Calculated properties

monoclinic In<sub>3</sub>SnBi (C2/m) | PBEsol | atomic volume 27.1 Å3/atom
orthorhombic MoCr (Cmmm) | PBEsol | atomic volume 13.4 Å3/atom
Mg2ZnO3 (C2/c) | ωB97X | atomic volume 9.6 Å3/atom
WRu2Al (Fm-3m) | PBEsol | atomic volume 14.0 Å3/atom
monoclinic Fr<sub>2</sub>ZnCdSbAs (Cm) | HSE06 | atomic volume 37.4 Å3/atom
triclinic CuAg<sub>3</sub>Zn<sub>2</sub>Sn<sub>2</sub>S<sub>8</sub> (P1) | r2SCAN | atomic volume 22.3 Å3/atom
trigonal GeBiTe<sub>3</sub> (P-31m) | MACE-MPA-0+D3(BJ) (machine-learned potential) | atomic volume 32.4 Å3/atom
hexagonal ZrAgAl (P-6m2) | PBEsol | atomic volume 18.2 Å3/atom
monoclinic strontium metaniobate (SrNb<sub>2</sub>O<sub>6</sub>) (C2/m) | PBEsol | atomic volume 14.6 Å3/atom; vs observed: SrNb2O6 (P21/c): volume 13.18 Å³/atom (diffraction)
CoPtSn8 (C222) | MACE-MPA-0 (machine-learned potential) | atomic volume 23.5 Å3/atom
orthorhombic lithium ozonide (LiO<sub>3</sub>) (Imm2) | PBEsol | atomic volume 9.4 Å3/atom; vs observed: volume 9.78 Å³/atom (diffraction)
Hf4AlC2Se (P-6m2) | MACE-MPA-0 (machine-learned potential) | atomic volume 16.4 Å3/atom
orthorhombic Mg<sub>3</sub>WN<sub>3</sub> (Cmcm) | PBEsol | atomic volume 11.4 Å3/atom
IrRh3Cu3 (P63/m) | PBEsol | atomic volume 12.8 Å3/atom
LuSbO4 (P4/nbm) | WC | atomic volume 12.0 Å3/atom
orthorhombic AIS | r2SCAN | atomic volume 24.6 Å3/atom; vs observed: volume 24.22 Å³/atom (diffraction)